With DFT (PBEsol), we obtain for spinel Fe2ZnO4 (space group Fd-3m) an average volume per atom of 9 Å³/atom. Experiment gives it a volume of 10.74 Å³/atom (diffraction). Calculations on monoclinic WO2 with PBE+D3 yield a spin magnetic moment μS on the tungsten atom of 0.00 μB. With r2SCAN meta-GGA, we obtain for rock-salt SrS (structure from r2SCAN with the rVV10 vdW correction) (remark: of the electrons alone, at long wavelengths) an optical refractive index of 2.07 and a Δn of 0.000. As measured, it has a refractive index of 2.11 (at 590 nm). With r²SCAN0, Reuss's bound, as under hydrostatic pressure, we obtain for BaV2O6·H2O (space group P212121) a bulk modulus B0 of 32 GPa. Calculations on Sn4Ba8S15 (space group Pca21) with BLYP (remark: it relaxed far from the starting structure) yield an a-axis lattice constant of 29.718 Å, a unit cell dimension b of 8.982 Å and a c-axis lattice parameter of 26.119 Å. Calculations on Cs2HfF6 (space group P-3m1) with HSE06 hybrid DFT yield an average volume per atom of 21 Å³/atom. As measured, it has a volume of 19.65 Å³/atom (diffraction). With r²SCAN+U, at 300 K with vibrations, we obtain for BiMn2O5 (space group Pbam) an average volume per atom of 12 Å³/atom. When it is measured, the volume is 11.59 Å³/atom (diffraction). With r²SCAN+rVV10, we obtain for gadolinium gallium garnet (Ga5Gd3O12) a cohesive energy E_coh of 5.94 eV atom⁻¹. With DFT (PBE), we obtain for B1 SrO a bulk modulus B0 of 85 GPa. As measured, SrO (Fm-3m) has a bulk modulus of 91.2 GPa. Calculations on ZnHo2BaO5 (space group Pnma) with DFT-LDA yield an a-axis lattice constant of 12.071 Å, a unit cell dimension b of 5.591 Å and a c-axis lattice parameter of 6.908 Å. Measurements on it find a = 12.348, b = 5.715, c = 7.074 Å (diffraction, on the paper's own axes). With DFT-LDA, we obtain for CsMnBr3 (space group P63/mmc) (remark: in its own antiferromagnetic order) a total magnetic moment per atom of 0.0 μB/atom. Calculations on ScOs2 (space group P63/mmc) with rev-vdW-DF2 yield a spin magnetic moment μS on the osmium atom of 0.00 μB. With PBE+U, we obtain for infinite-layer NiLaO2 an a-axis lattice constant of 4.056 Å and a c-axis lattice parameter of 3.320 Å. When it is measured, a = 3.958, c = 3.363 Å (infinite-layer tetragonal, 300 K, powder XRD). With vdW-DF2, we obtain for Ga3Pr3Ge2O10S3 (space group P-62c) a formation energy per atom of -2.3 eV atom⁻¹. With PBE+U, we obtain for MoF5 (space group C2/m) (remark: it relaxed far from the starting structure) a total magnetic moment per atom of 0.0 μB/atom. Calculations on CdSb (space group Pbca) with revPBE yield an a-axis lattice constant of 6.671 Å, a unit cell dimension b of 8.496 Å and a c-axis lattice parameter of 8.815 Å. In experiments on it, a = 6.471, b = 8.253, c = 8.526 Å (quoted from Almin, on the paper's own axes).